DFT results

formula & space group & system & measured & theory & remark & result \\
\hline
CoNiAsI & P3m1 & - & - & LDA & - & calculated energy band gap 0.00 eV \\
ZrSnSe4 & - & sheet & - & GGA-PBE & doubtful & work function φ 5.96 eV \\
β-gallium(II) sulfide & - & 2D form, 3L & - & PBE+D3(BJ) & - & cleavage energy 0.31 J m-2 \\
GaAlNP & R3m & (11-20) surface, 5.3 Å film & - & PBE+D3(BJ) & - & calculated min. direct gap 0.790 eV \\
vacancy-ordered double perovskite cesium zirconium iodide & - & substitutional Ta impurity at the Zr site, substitution level 1/4 & - & r²SCAN & - & lattice constant a 11.79 Å; avg. dopant–NN distance (6 neighbors) 2.801 Å; relative variation of the volume per atom -0.914 % \\
rhombohedral K4ZnPAs(11-20) surface & R3m & 5.6-Å-thick slab & - & MACE-MPA-0 (machine-learned potential) & - & surface energy per unit area 0.22 J m-2 \\
monoclinic nickel(II) tungstate(001) surface & P2/c & 9.8-Å-thick slab & - & SevenNet-l3i5 (machine-learned potential) & not the ground state & surface energy per unit area 1.20 J m-2 \\
tetragonal dizirconium silicide(101) surface & I4/mcm & 4.1-Å-thick slab & - & PET-OMat-S (machine-learned potential) & - & surface energy per unit area 1.86 J m-2 \\
tetragonal Th2N2Se & I4/mmm & substitutional Br impurity at the Se site, substitution level 1/5 & - & LDA & doubtful: it includes the strain energy of another functional's geometry & energy of substitution 0.62 eV \\
orthorhombic Si2CGe(100) surface & Pmn2_1 & 6.8-Å-thick slab & - & LDA & - & VBM depth below vacuum 4.94 eV \\
monoclinic SnGeS4 & P2/m & 2D form, layer count 1 & - & HSE06@PBE & - & electron affinity 5.33 eV \\
orthorhombic platinum silicide & - & - & - & GGA-PBEsol & - & near-Fermi-level density of states (DOS, window half-width ≈ 0.4 eV) 0.236 states/eV per atom \\
monoclinic Bi4Sb4S6Te5Se & Pm & - & - & PBE+D3(BJ) & - & average nearest-neighbor distance around Se (CN = 3) 2.856 Å; average nearest-neighbor distance around Te (CN = 3) 3.098 Å \\
trigonal TiAsCl & P3m1 & 2D form, 3L & - & r2SCAN+rVV10 & doubtful & electron affinity 4.42 eV \\
trigonal GaBNSb & P3m1 & - & - & PET-MAD-S 1.6 (machine-learned potential) & - & G_H 58.23 GPa; Hill Young's modulus E_H 146.1 GPa; elastic stiffness constant C11 215.5 GPa; elastic stiffness constant C12 58.11 GPa; elastic stiffness constant C13 29.02 GPa; elastic stiffness constant C33 231.0 GPa \\
α-ZrSi & Pnma & (100) surface, 10.4 Å film & - & optB88-vdW & - & near-Fermi-level density of states (DOS, window half-width ≈ 0.2 eV) 0.592 states/eV per atom \\
rhombohedral HfZrC2 & R-3m & - & - & GGA-PBE & - & heat of formation -0.97 eV atom⁻¹ \\
orthorhombic MgCdZnTe3 & Imm2 & - & - & LDA+U & - & CBM effective mass 0.11 m_0 \\
galena (PbS) & Fm-3m & - & bulk modulus = 58.6 GPa (295 K, Voigt-Reuss-Hill average of measured elastic constants) & rVV10+SOC & - & bulk elastic modulus 54 GPa \\
trigonal MgHgZn2O4(11-20) surface & P3m1 & 8.4-Å-thick slab & - & GGA-PBE & - & average nearest-neighbor distance 1.977 Å; film thickness measured between the outermost atomic centers 7.531 Å; minimum interatomic distance 1.860 Å \\
cubic rubidium hexaiodostannate & Fm-3m & - & - & PBEsol+D3(BJ) & doubtful & elastic stiffness constant C44 14.95 GPa \\
rhombohedral TiNbCN(11-20) surface & R3m & 4.6-Å-thick slab & - & GGA-PBE & - & work function φ 3.56 eV \\
monoclinic GaAl5P6 & Cm & neutral P monovacancy (site 5 of 6), 36-atom supercell, elemental reference states & - & PET-OMat-S (machine-learned potential) & - & energy of formation 3.63 eV \\
Cs4PdPtC4 & P-3m1 & Cu substituting for Pd, 1 in 4 & - & optB88-vdW & doubtful & total spin magnetic moment of the cell 0.500 μ_B; largest atomic spin magnetic moment 0.108 μ_B \\